tetragonal LaCuOSe (P4/nmm) was studied in r2SCAN+D3, where its lattice parameter a equals 4.038 angstrom and its lattice constant c equals 8.730 angstrom. As measured, it has a = 4.067, c = 8.797 Å (powder, X-ray diffraction). orthorhombic Sr2Co2O5 (Ima2) was studied in HSEsol, where its shear modulus (isotropic average) equals 57.1 GPa, its Young's modulus (isotropic average) equals 148 GPa, its aggregate Poisson's ratio equals 0.300, its elastic constant C11 equals 189 GPa, its elastic constant C12 equals 102 GPa and its elastic constant C13 equals 83.8 GPa. cubic Dy3Ga5O12 (Ia-3d) was studied in PBE0, where its low-frequency dielectric constant equals 12.6. As measured, it has a static permittivity of 12.36 (two-terminal capacitance at 1 MHz). Within r2SCAN0, brucite Mg(OH)2 (remark: the highest polar mode's) is found to have a TO phonon wavenumber at the Brillouin zone centre of 3959 cm⁻¹. ZnAl2O4 spinel (Fd-3m) was studied in rVV10, where its B_0 equals 190 GPa. As measured, it has a bulk modulus of 201.7 GPa (gahnite, powder, isothermal, third-order Birch-Murnaghan, unusually high K' = 7.62). Within PBE+U, inverse spinel MgFe2O4 (Imma) is found to have a high-frequency dielectric constant ε_∞ of 6.01. Within PBEsol, orthorhombic Eu3In2P4 (Pnnm) is found to have a volume per atom of 23.7 Å³ per atom. In experiments on Eu3In2P4 (Pnnm), the volume is 25.59 Å³/atom (90 K, diffraction). Within PBE+D3, hcp Lu is found to have a B_0 of 50 GPa. In the lab, it shows a bulk modulus of 47.6 GPa (hcp). RTA (RbTiO(AsO4)) was studied in HSE06, where its low-frequency dielectric constant equals 15.6. tetragonal PbTiO3 (P4mm) was studied in rVV10, where its lattice parameter a equals 3.885 angstrom and its lattice constant c equals 4.510 angstrom. As measured, it has a = 3.895, c = 4.146 Å (tetragonal perovskite, 298 K). type-I clathrate Ba4Cu3Ge20 was studied in PBE, where its ΔE_f equals -0.29 eV atom⁻¹. Within BLYP, half-Heusler HfCoSb (F-43m) is found to have a lattice parameter a of 6.161 angstrom. Experimentally, HfCoSb (F-43m) has a = 6.038 Å. Within HSE06, hexagonal Hf5Sn3 (P63/mcm) is found to have a lattice parameter a of 8.387 angstrom and a lattice constant c of 5.705 angstrom. Measurements on it find a = 8.36, c = 5.71 Å (D8_8). Within PBEsol, CoSb3 skutterudite is found to have a calculated E_g of 0.27 eV. Experimentally, it has a band gap of 0.03 eV (skutterudite, ultraviolet photoemission spectroscopy). tetragonal NaAlGe (P4/nmm) was studied in rev-vdW-DF2, where its lattice parameter a equals 4.166 angstrom and its lattice constant c equals 7.364 angstrom. Experiment gives it a = 4.163, c = 7.415 Å (anti-PbFCl type, tetragonal, XRD). chalcopyrite LiGaTe2 (r2SCAN+rVV10 optimized structure) was studied in G0W0@PBE, where its calculated minimum vertical gap between the valence and conduction bands equals 2.78 eV. In experiments on it, the band gap is 2.31 eV (chalcopyrite).